Calculations on rock-salt ZrN [Fm-3m] (+1.5% biaxial strain in the (001) plane) with MACE-MPA-0 (machine-learned potential) yield a strain energy Es of 8.705 meV per atom and a mean in-plane stress σ∥ (positive = tensile) of 7.311 GPa.
Calculations on antiperovskite Ca3PbO [Pm-3m] with revTPSS yield a volume of 22.9 Å^3/atom. Measurements on it find a volume of 22.77 Å³/atom (diffraction).
Calculations on sodium germanide (NaGe₂) [P3̄m1] with PET-OMat-S (machine-learned potential) yield a single-crystal elastic constant C44 of 7.02 GPa, a Poisson's ratio (Voigt–Reuss–Hill average) of 0.316, a vL (polycrystal) of 3.454 km s⁻¹, an aggregate shear-wave velocity VS of 1.791 km s⁻¹ and an elastic Debye temperature θD of 205.1 K.
Calculations on magnesium zirconium oxide (MgZrO₃) [P4mm] with DFT (LDA) (remark: doubtful: it relaxed to a cell whose proportions differ from the given one's by over 8%) yield a computed direct band gap of 2.332 eV.
Calculations on barium aluminum zirconium oxide (BaAl₂ZrO₆) [R32] with B3LYP yield a computed electronic band gap of 4.85 eV.
With DFT-PBE, we obtain for ordered Ge₀.₅Si₀.₅O₂ [Cmmm] (+3% strain along the [010] axis, no transverse cell relaxation) an average nearest-neighbor distance of 1.831 Å, a minimum first-shell distance around Si of 1.821 Å and a longest Si–X distance (X = first-shell neighbor) of 1.829 Å.
Calculations on hexagonal diamond Si with optB86b-vdW yield a min. optical phonon freq. at Γ (imag. as negative) of 98.33 cm-1.
Calculations on Ge₂PdPt₅Si [Amm2] (under 9 GPa) with DFT (LDA) yield an electronic DOS in a window of about ±0.2 eV centered on the Fermi energy of 0.217 states/eV per atom.